We ran PBEsol on V₃Mn₄Ge (R3̄m) and found that its net magnetic moment μ is 0.12 μB per atom.
When Zr2FeN (P63/mmc) is calculated with HSE06, the net magnetic moment μ is 0.32 μB per atom.
When NiPt (Amm2) is calculated with BLYP, the net magnetic moment μ is 0.56 μB per atom. Experimentally, Ni0.5Pt0.5 (alloy, Fm-3m) has a saturation moment per atom of 0.22 μB (average moment per atom).
When SrMnSb2 (P4/nmm) is calculated with TPSS, the net magnetic moment μ is 0.00 μB per atom.
When Nb₂Mn₄GeSi (P4/mmm) is calculated with LDA, the net magnetic moment μ is 0.00 μB per atom.
When TiNbV₂N₄ (P4/mmm) (lattice parameters set to ZrNbV₂N₄ values) is calculated with r²SCAN, the net magnetic moment μ is 0.47 μB per atom.
When Hf₂Zr₂CrN₅ (Immm) (spins antiparallel between neighbouring (001) planes) is calculated with PBEsol, the net magnetic moment μ is 0.00 μB per atom.
When Fe₄IrGa₅ (P4/mmm) is calculated with MS-B86bl, the net magnetic moment μ is 0.25 μB per atom.